With r2SCAN+rVV10, for the best-conducting or the mean polarisation, we obtain for trigonal HgSb2 (P-3m1) (remark: above a zero of ε1 at 1.04 eV that is too damped to count) a lowest plasmon energy for the most conductive or the average polarisation of 14.53 eV.

Calculations on the tetragonal BeGeAs2 (116) surface (I-42d) with r2SCAN+rVV10 yield a specific surface energy of 1.15 J/m².

Calculations on the (010) surface of ScAl3N4 (Pmn21) with DFT (r2SCAN) yield a specific surface energy of 1.92 J/m².

With r2SCAN+rVV10, we obtain for cubic Cs2MgInBr6 (Fm-3m) a total magnetic moment per atom of 0.00 Bohr magnetons per atom.

With r2SCAN+DMFT at 600 K with a fixed double counting, paramagnetic, from the conductivity under 0.5 eV, we obtain for L10 MnGa (double counting: fixed, kelvin: 600, wavelength: 300) a plasma energy ħω_p from σ_1(ω) below 0.5 eV in dynamical mean-field theory of 3.58 eV.

Calculations on κ-aluminum oxide with hybrid DFT (HSE06) yield an average volume per atom of 8.9 Å^3/atom. Experimentally, it has a volume of 8.97 Å³/atom (diffraction).

With DFT (r2SCAN), we obtain for the rhombohedral NaSr3IrO6 (21-31) surface (R-3c) a specific surface energy of 1.19 J/m².

With Meep, on r2SCAN with the gap of HSE06, we obtain for Mn2VO5 (C2/c) an extinction ratio of the wire-grid polariser at a wavelength of 193 nm of 31.5 dB and a wire-grid polarizer transmittance at 193 nm of 29 %.

Calculations on Sc2ZnGa5 (Pbam) with DFT (r2SCAN) yield a r2SCAN electron-phonon resistivity at 300 K in the lowest-resistivity direction, including any SOC correction of 10.99 μΩ·cm.

With r2SCAN with independent particles and r2SCANh's gap, where absorption reaches 1 per μm, we obtain for monoclinic K2Sb4O11 (C2/m) (gap: own, wavelength: 589, thickness: 500) (remark: 0.52 eV above the gap) an absorption onset (α = 1 μm⁻¹) of 4.36 eV.

Calculations on orthorhombic Ca3In2O6 (Pmc21) with DFT (r2SCAN) yield a proportion of the positive part of the thermal expansion coefficient α at 300 K cancelled by phonons with Grüneisen parameter γ < 0, from the r2SCAN functional of 1 % and an orientationally averaged coefficient of linear thermal expansion α_L at 300 K from fully quasiharmonic r²SCAN calculations of 10.5 ppm/°C.

With r2SCAN+U, we obtain for AlWO4 (C2/m) a formation energy of -2.67 eV per atom.

Calculations on Gd3CuO6 (P-1) (temperature: 300) with r2SCAN+U yield a 4-phonon to total scattering rate ratio τ_4ph⁻¹/τ_tot⁻¹ for heat-carrying modes (phonon BTE, r2SCAN+U, 300 K) of 14.4 % and a phonon mean free path at 50% cumulative lattice thermal conductivity at 300 K (BTE, r2SCAN+U) of 22.2 nm.

With r2SCAN+rVV10, we obtain for the tetragonal NaSn3Se4 (105) surface (I4/mmm) a specific surface energy of 0.37 J/m².

With DFT (r2SCAN), we obtain for the orthorhombic Ba3Al3Si2 (010) surface (Cmcm) a work function φ of 2.56 eV.

With Boltzmann equation in r2SCAN+D4, we obtain for orthorhombic silicon monotelluride (Pnma) a coherence fraction κ_C/(κ_P + κ_C) at 300 K from r2SCAN BTE calculations of 2.00 % and a mean relative spectral width of the phonon modes at 300 K from Boltzmann transport theory at the r²SCAN level of 1.50 %.